Simulation summary

Calculations on ScInN₂ [#12] (-1.2% uniaxial strain along [001]) with GGA-PBEsol yield a calculated smallest direct gap of 1.378 eV.
Calculations on HfNbMo2N4 [P3m1] with r2SCAN+rVV10 yield a volume of 10 Å³ per atom.
Calculations on Co₄Sb₄TeSe₃ [#146] with optB88-vdW+U yield a hole mass (harmonic mean over directions) of 0.290 m_e.
With rMS-RPBEl, we obtain for NiAs-type niobium(II) sulfide [#194] a volume of 15 Å³ per atom. In experiments on it, the volume is 15.42 Å³/atom (diffraction).
Calculations on Mg₂ZnCdO₄ [#82] with GGA-PBEsol (remark: without LO-TO splitting) yield a highest zone-center phonon frequency of 542 cm⁻¹.
Calculations on MgScIrPt [P4mm] with HSE (remark: doubtful) yield a mean Fermi velocity of 4.484 10⁵ m/s.
With CHGNet 0.3.0 (machine-learned potential), we obtain for TiMoGe₂Si₂ [#38] (-2% uniaxial strain along [001]) an energy relative to the unstrained cell of 2.229 meV/atom and a uniaxial stress, positive in tension of -2.181 GPa.
With MACE-MPA-0 (machine-learned potential), we obtain for Ti₂Pd₂LiAg [#38] a lowest optical phonon at the zone centre (negative if imaginary) of 28.94 cm⁻¹.
With HSE, we obtain for MgPbCdCuTe₄ [#10] a lowest optical phonon at the zone centre (negative if imaginary) of -75.93 cm⁻¹.
Calculations on AgSb₃ [#166] with r2SCAN+D3(BJ)-ATM yield a formation energy of 0.1 eV per atom.
With HSE, we obtain for NaGaS2 [I4/mcm] a calculated band gap of 3.6 eV.
Calculations on Ca₃AlO [#221] with PET-OMAD-S (machine-learned potential) (remark: without LO-TO splitting) yield a highest zone-center phonon frequency of 279 cm⁻¹.
With r2SCAN+SOC, we obtain for PtSi₂ [#64] (on the lattice of NiSi2) a density of states within about 0.4 eV of the Fermi level of 0.205 states/eV per atom.
Calculations on Au₃VTe₄ [#215] (on the lattice of Ag3VTe4) with LAK yield a calculated band gap of 0.5 eV.
With HSE06+D3(BJ), we obtain for I₄BrF₃ [#44] a volume of 30 Å³ per atom.
With HSE, we obtain for CaYPt₄Zn₂ [#187] a calculated band gap of 0.0 eV.
Calculations on Sc₂YAl₂N₅ [#160] with r²SCAN yield a hole mass (harmonic mean over directions) of 0.429 m_e.
With rMS-RPBEl, we obtain for GaN (gallium mononitride) a volume of 12 Å³ per atom. In experiments on it, the volume is 11.52 Å³/atom (diffraction).
Calculations on Ti₄InC₂S [#187] with GGA-PBEsol yield a lowest optical phonon at the zone centre (negative if imaginary) of 81.53 cm⁻¹, a resistivity from phonons at 300 K (in the basal plane) of 13.80 μΩ cm, a resistivity from phonons at 300 K (along c) of 32.13 μΩ cm, an electron-phonon coupling constant λ of 0.139 and an electrons' mean free path at 300 K of 14.58 nm.
Calculations on Co3Al2 [R-3m] with GGA-PBEsol (remark: without LO-TO splitting) yield a highest zone-center phonon frequency of 400 cm⁻¹.
With r2SCAN+D3(BJ), we obtain for W₃MoS₂Se₆ [#156] (+0.75% biaxial strain in the (0001) plane) a lowest optical phonon at the zone centre (negative if imaginary) of 16.51 cm⁻¹.
With HSE, we obtain for TiAuIn₂ [#123] an elastic constant C13 of 83.82 GPa, an elastic constant C33 of 163.1 GPa, an elastic constant C44 of 48.05 GPa, a Poisson's ratio (Hill average) of 0.326, a longitudinal speed of sound in a polycrystal of 4.008 km/s and a transverse speed of sound in a polycrystal of 2.038 km/s.
Calculations on KNaLi₂Be₄Sb₄ [#12] with PBE0 yield a calculated band gap of 1.9 eV.
With r2SCAN+D3(BJ)-ATM, we obtain for K₂CdZrO₄ [#82] a mean electron effective mass of 0.59 electron masses.